{"formula": "Tm3Cu3Bi4", "sg": "I-43d", "xc": "HSE06", "remark": "4f levels left out", "calculated lowest direct bandgap [eV]": 0.80}
{"formula": "zinc-blende magnesium oxide", "xc": "HSE06", "calculated lowest direct bandgap [eV]": 5.30, "experiment": "MgO (magnesia, Fm-3m): band gap 7.8 eV"}
{"formula": "SrCo2O4", "sg": "P2_1/m", "xc": "HSE06", "calculated lowest direct bandgap [eV]": 2.73, "calculated E_g^SOC [eV]": 2.74}
{"formula": "Bi3SiS6", "sg": "P-1", "xc": "HSE06", "calculated lowest direct bandgap [eV]": 1.54}
{"formula": "Cu2InGaTe4", "sg": "I-4", "xc": "HSE06+D3", "calculated lowest direct bandgap [eV]": 1.42, "calculated E_g^SOC [eV]": 1.16, "calculated density [g cm⁻³]": 6.18, "formation energy with respect to competing phases [meV atom⁻¹]": 4, "experiment": "Cu2InGaTe4 (alloy, I-42d): band gap 1.27 eV (film, optical absorption)"}
{"formula": "Na3CuO2", "sg": "Ibam", "xc": "HSE06", "calculated lowest direct bandgap [eV]": 2.70}
{"formula": "Tb(SeO3)I", "sg": "Pnma", "xc": "HSE06", "remark": "4f levels left out", "calculated lowest direct bandgap [eV]": 4.53}
{"formula": "AgScS2", "sg": "R3m", "xc": "HSE06", "calculated lowest direct bandgap [eV]": 3.00, "calculated E_g^SOC [eV]": 2.12}
{"formula": "K5CuAs2", "sg": "P63/mmc", "xc": "HSE06", "calculated lowest direct bandgap [eV]": 1.05}
{"formula": "YSbSe3", "sg": "Pnma", "xc": "r²SCAN+D4", "calculated lowest direct bandgap [eV]": 1.51}
{"formula": "ZnSiAsP", "sg": "Cc", "xc": "HSE06", "calculated lowest direct bandgap [eV]": 1.81}
{"formula": "SrSiO3", "sg": "Pm-3m", "xc": "HSE06", "calculated lowest direct bandgap [eV]": 5.41, "calculated E_g^SOC [eV]": 4.72}
{"formula": "Zn3In2Se6", "sg": "R3", "xc": "HSE06", "calculated lowest direct bandgap [eV]": 1.88}
{"formula": "Ba3SrMg2Si4O14", "sg": "Cm", "xc": "HSE06", "calculated lowest direct bandgap [eV]": 6.42}
{"formula": "AgCd2AlSe4", "sg": "I-42m", "xc": "HSE06", "calculated lowest direct bandgap [eV]": 1.86, "calculated E_g^SOC [eV]": 1.79}
{"formula": "α-gallium telluride", "xc": "HSE06", "calculated lowest direct bandgap [eV]": 1.70, "experiment": "band gap 1.8 eV (layered, 0 K)"}